DFT results

Within DFT (PBEsol), monoclinic Ge₃Si₃N₈ (Cc) ((001)-plane biaxial strain: +1%) is found to have a mean electron mass of 0.37 m_e. monoclinic Cr₂Br₅ (C2/c) was studied in r2SCAN meta-GGA (remark: doubtful), where its mean electron mass equals 1.96 m_e. Within DFT (PBEsol), monoclinic In₂YAl₃N₆ (Cm) ((001)-plane biaxial strain: +0.5%) is found to have a mean electron mass of 0.21 m_e. rhombohedral CaAl₂ZrO₆ (R32) was studied in SCAN, where its mean electron mass equals 1.39 m_e. rhombohedral Ge₃SiO₈ (R3̄) ((0001)-plane biaxial strain: +1.2%) was studied in r2SCAN+D3(BJ), where its mean electron mass equals 0.22 m_e. Within r2SCAN+D3(BJ), monoclinic ScInN₂ (C2) is found to have a mean electron mass of 0.23 m_e. Within r2SCAN meta-GGA, monoclinic BaCaMg₄P₄ (P2/m) ((100) in-plane biaxial strain of +3%, no out-of-plane cell relaxation) is found to have a mean electron mass of 0.39 m_e. trigonal CdZn₅S₆ (P3m1) was studied in GLLB-SC, where its mean electron mass equals 0.20 m_e. cubic perovskite SrTiO₃ ([110] axis strained uniaxially by +1%) was studied in r2SCAN+rVV10, where its mean electron mass equals 0.60 m_e. In experiments on SrTiO3 (Pm-3m), the electron mass is 1.5 mₑ (a cyclotron mass, at a low temperature, by quantum oscillations, on electron-doped single crystals). tetragonal MgLu₂O₄ (I4/mmm) was studied in r2SCAN meta-GGA, where its mean electron mass equals 0.51 m_e. Within r2SCAN+D3(BJ), monoclinic Ga₃AlB₂N₆ (Cm) (2.5 GPa) is found to have a mean electron mass of 0.31 m_e. Cs2KScI6 (Fm-3m) was studied in DFT (PBE) (remark: doubtful), where its mean electron mass equals 2.09 m_e. Within DFT (PBEsol), orthorhombic Ta₃NbO₁₀ (Amm2) ([100] axis strained uniaxially by +0.5%) is found to have a mean electron mass of 0.84 m_e. Pb2ZrTiO6 (P4mm) (-3% biaxial strain in the (001) plane, other dimensions held) was studied in AM05 (remark: doubtful), where its mean electron mass equals 0.76 m_e. Within DFT (PBEsol), hexagonal TiSiC₂ (P6₃mc) (+3.38% shear deformation between [11̄00] and [0001]) is found to have a mean electron mass of 0.37 m_e. Within DFT (PBE), trigonal Ga₃Al₃P₂As₄ (P3m1) (+3.38% shear deformation between [11̄00] and [0001]) (remark: doubtful) is found to have a mean electron mass of 0.11 m_e. Within DFT-LDA, monoclinic YSc₃InN₅ (Cm) ([010] axis strained uniaxially by +2.4%) is found to have a mean electron mass of 0.41 m_e. rhombohedral CrBr₃ was studied in rev-vdW-DF2 (remark: doubtful), where its mean electron mass equals 1.89 m_e. Within PW91, cubic ZrOS (P2₁3) ((001)-plane biaxial strain: +2.25%) is found to have a mean electron mass of 0.98 m_e. tetragonal ZnTa₂O₆ (P4₂/mnm) was studied in DFT (PBEsol), where its mean electron mass equals 0.92 m_e. Within PBE+D3(BJ), Zn2SO4 (P2/c) (-1.5% biaxial strain in the (001) plane) is found to have a mean electron mass of 0.40 m_e. Within vdW-DF-cx, orthorhombic BiNbO₄ (Cmmm) is found to have a mean electron mass of 0.54 m_e. matlockite (PbFCl) ((001) in-plane biaxial strain of +3%, no out-of-plane cell relaxation) was studied in GLLB-SC, where its mean electron mass equals 0.55 m_e. Within DFT-LDA, hexagonal WMoSe₂Te₂ (P6̄m2) (remark: doubtful) is found to have a mean electron mass of 0.47 m_e. Within r2SCAN+D3(BJ)-ATM, monoclinic SnGeSi₂O₈ (Pm) ((001)-plane biaxial strain: -1.5%) is found to have a mean electron mass of 0.39 m_e. hexagonal In₂GaAlS₆ (P6̄m2) was studied in GLLB-SC, where its mean electron mass equals 0.18 m_e. rhombohedral MgB₂ZrO₆ (R3̄) was studied in DFT (PBEsol), where its mean electron mass equals 2.32 m_e. Within DFT (PBEsol), rhombohedral NaH₆TeO₆F (R3) is found to have a mean electron mass of 0.73 m_e. Within DFT-LDA, orthorhombic ZrGeO₄ (Pmn2₁) is found to have a mean electron mass of 0.41 m_e. Within DFT (PBEsol), TiGeSi2N4O2 (P1) (-1% uniaxial strain along [010]) (remark: doubtful) is found to have a mean electron mass of 1.37 m_e. SrAl2HfO6 (R32) was studied in DFT-LDA, where its mean electron mass equals 0.68 m_e. monoclinic MgZnO₂ (Pm) ((001)-plane biaxial strain: -1.5%) was studied in DFT (PBE), where its mean electron mass equals 0.27 m_e.